DFT results

| Formula | Symmetry | Case | Functional | Remark | Formation energy per atom [eV atom⁻¹] | experimental value |
|---|---|---|---|---|---|---|
| potassium hexaiodorhenate(IV) | Fm-3m, no. 225 | - | RPBE | doubtful: it includes the strain energy of another functional's geometry | -0.83 | - |
| Sc$_{4}$InN$_{5}$ | C2/m, no. 12 | - | PBE | doubtful: it includes the strain energy of another functional's geometry | -1.65 | - |
| Co3Ge2Se2 | R-3m | - | PBE | doubtful: it includes the strain energy of another functional's geometry | -0.07 | - |
| Zr3ScB2C4 | Amm2 | - | r2SCAN | - | -0.79 | - |
| In2Al3As4Sb | Cm | - | PBEsol | - | -0.27 | - |
| WRuN | P4/nmm, no. 129 | - | r2SCAN+rVV10 | - | -0.12 | - |
| PbCdSeTe | R3m, no. 160 | - | LDA | - | -0.38 | - |
| InAlSO$_{2}$ | P1, no. 1 | - | r2SCAN+D3(BJ) | - | -1.97 | - |
| CuCrTe2 | P-4m2 | sheet, 1 layer | PET-OMat-S (machine-learned potential) | doubtful: it includes the strain energy of another functional's geometry | -0.06 | - |
| PtCuAl$_{4}$ | I422, no. 97 | - | PET-OMat-S (machine-learned potential) | - | -0.43 | - |
| Mn$_{3}$Ti$_{2}$NbP$_{6}$ | P-31m, no. 162 | - | SevenNet-0 (machine-learned potential) | - | -0.81 | - |
| hexagonal antiperovskite BiBa$_{3}$N | - | - | PBEsol | - | -0.93 | - |
| SnGeSi$_{2}$O$_{8}$ | P-1, no. 2 | - | LDA | doubtful: it includes the strain energy of another functional's geometry | -2.51 | - |
| Mg$_{4}$I$_{5}$Br$_{3}$ | Cm, no. 8 | two-dimensional structure, layer count 1 | r2SCAN+D3(BJ) | - | -1.57 | - |
| Ge$_{2}$Sb$_{2}$S$_{5}$ | P-3m1, no. 164 | two-dimensional structure, layer count 1 | LDA | - | -0.34 | - |
| HfZrCl$_{8}$ | P2, no. 3 | - | SevenNet-l3i5+D3(BJ) (machine-learned potential) | - | -1.93 | - |
| Ga$_{2}$TeSe | R3m, no. 160 | - | r2SCAN+D3(BJ) | - | -0.52 | - |
| Ti4CN | I-4m2 | - | PBEsol | - | -1.08 | - |
| calcite-type InBO3 | R-3c | - | LAK | - | -2.41 | - |
| ilmenite sodium metaantimonate | - | - | RPBE | - | -1.46 | - |
| AgAuIn2O4 | P-6m2 | - | MACE-MPA-0 (machine-learned potential) | - | -1.15 | - |
| vacancy-ordered double perovskite potassium hexachlorotitanate(IV) | Fm-3m, no. 225 | - | r2SCAN | - | -2.07 | formation enthalpy -2.028 eV/atom (powder, 298.15 K, National Bureau of Standards evaluation of thermochemical measurements) |
| TiSnSe4 | P-3m1 | - | r2SCAN+rVV10 | - | -0.85 | - |
| PtPdS$_{4}$ | P2/m, no. 10 | two-dimensional structure, layer count 1 | PBE+D3(BJ) | - | -0.25 | - |